DFT results

TiYS [P4/nmm, tetragonal]
functional: r²SCAN
calculated band gap: 0.00 eV

ZnAgCuGeS4 [I-4, tetragonal], on the lattice of CuAgZnSnS4
functional: PET-OMAD-S (machine-learned potential)
remark: without LO-TO splitting
ω_max(Γ): 324 cm-1

BiCuSrTe3 [P2_1/m, monoclinic], on the lattice of BaCuBiTe3
functional: AK13
calculated minimum vertical band gap: 0.987 eV

In2GaAl3N6 [P31m]
functional: SevenNet-l3i5 (machine-learned potential)
remark: without LO-TO splitting
ω_max(Γ): 694 cm-1

TiHfN2S [I4mm, tetragonal], +0.5% biaxial strain in the (001) plane
functional: HSE
calculated band gap: 1.71 eV

Ga5P4As [I-4m2]
functional: mTASK
calculated band gap: 2.40 eV
experimental value: Ga5P4As (alloy, F-43m): band gap 2.2 eV (300 K)

MgAg2SiTe4 [I-4]
functional: HSE
lowest zone-centre optic mode frequency (negative when imaginary): 29.16 cm-1

TiO2 [I-4], on the lattice of GeO2
functional: MACE-MPA-0 (machine-learned potential)
remark: without LO-TO splitting
ω_max(Γ): 921 cm-1
experimental value: unstrained TiO2 (P42/mnm): highest zone-centre phonon 828 cm⁻¹ (300 K, polarised Raman)

Ge3P4 [Fd-3m, cubic]
functional: HSE
mean atomic volume: 19.1 A^3/atom

ordered Mg0.75Zn0.25Se [R-3m, rhombohedral], at 2.5 GPa
functional: PET-OMat-S (machine-learned potential)
mean atomic volume: 19.8 A^3/atom

ordered CdSe0.25Te0.75 [Cmmm, orthorhombic], on the lattice of Ca4SeTe3
functional: GGA-PBEsol
electronic density of states near the Fermi level (within about 0.2 eV): 0.552 states/eV per atom

InTlSeI6 [I-4, tetragonal]
functional: AM05
remark: doubtful
hole conductivity effective mass (directional harmonic mean): 1.362 m0

Zn2SrP2 [P-3m1, trigonal], at 3 GPa
functional: PET-MAD-S 1.6 (machine-learned potential)
mean atomic volume: 19.6 A^3/atom

chalcopyrite BeGeN2
functional: PET-OMat-S (machine-learned potential)
incompressibility: 190 GPa

rutile tungsten(IV) oxide [P4_2/mnm, tetragonal]
functional: DFT-LDA
electronic density of states near the Fermi level (within about 0.4 eV): 0.313 states/eV per atom

GaIr2Zr [P4/mmm, tetragonal]
functional: r²SCAN
remark: doubtful
⟨v_F⟩: 6.174 10⁵ m/s

cesium hexafluoroiodate(V) (CsIF6) [R-3, rhombohedral]
functional: vdW-DF3-opt2
heat of formation: -2.14 eV atom⁻¹

ordered Ga0.5Al0.5BSb2 [Pmm2, orthorhombic], +3% biaxial strain in the (001) plane
functional: PBE0+SOC
calculated minimum vertical band gap: 0.908 eV
strain-induced change in total energy: 17.14 meV per atom
average in-plane normal stress (+ tensile, − compressive): 3.796 GPa

ZrPtZn [Cmcm]
functional: HSE
calculated band gap: 0.00 eV

WMo8 [I4/mmm], +3.6% biaxial strain in the (100) plane
functional: PET-MAD-S 1.6 (machine-learned potential)
strain-induced change in total energy: 45.76 meV per atom
average in-plane normal stress (+ tensile, − compressive): 13.28 GPa

SnCdPb2Se4 [R-3m, rhombohedral]
functional: HSE
heat of formation: -0.55 eV atom⁻¹

Lu3Y2GaN6 [P-6m2]
functional: DFT-LDA
calculated band gap: 0.99 eV

CuTaTi [P4/nmm, tetragonal], at 6 GPa
functional: HISS
electronic density of states near the Fermi level (within about 0.2 eV): 0.739 states/eV per atom

ZnIrY [Cmcm, orthorhombic]
functional: DFT-LDA
electronic density of states near the Fermi level (within about 0.2 eV): 0.457 states/eV per atom

ordered Cd0.25Zn0.75S0.75Te0.25 [P3m1, trigonal], +1.5% uniaxial strain along [1-100]
functional: HSE
lattice parameter a: 4.084 Å
lattice parameter c: 13.24 Å
crystallographic density D_x: 4.670 g cm⁻³
mean NN distance: 2.418 Å
minimum first-shell coordination distance d_min of S: 2.333 Å
longest center-to-vertex distance in the S coordination polyhedron: 2.549 Å

dimagnesium silicide (Mg2Si) [Fm-3m, cubic], +1.5% biaxial strain in the (110) plane
functional: mBEEF
mean atomic volume: 21.3 A^3/atom
experimental value: unstrained Mg2Si (Fm-3m): volume 21.34 Å³/atom (diffraction)

ZnCd2PbSe4 [Pm, monoclinic], +2.4% biaxial strain in the (001) plane
functional: SevenNet-0 (machine-learned potential)
mean atomic volume: 30.9 A^3/atom

pyrophyllite dehydroxylate (Al2Si4O11), +2.25% biaxial strain in the (001) plane, other dimensions held
functional: r2SCAN+D3(BJ)
calculated minimum vertical band gap: 4.804 eV

ordered MgSn2S2.5Se0.5 [Pmm2, orthorhombic], on the lattice of Mg2Pb4S5Se
functional: r²SCAN
calculated band gap: 0.36 eV

Pd2Pt4Mg2B [I4/mmm, tetragonal]
functional: vdW-DF2
electronic density of states near the Fermi level (within about 0.2 eV): 0.488 states/eV per atom

Al2Ir2La [I4/mmm, tetragonal], on the lattice of LaIr2Ga2
functional: GGA-PBEsol
room-temperature resistivity: 18.1 micro-ohm cm

Al3Cu2La [P6/mmm, hexagonal]
functional: AM05
incompressibility: 99 GPa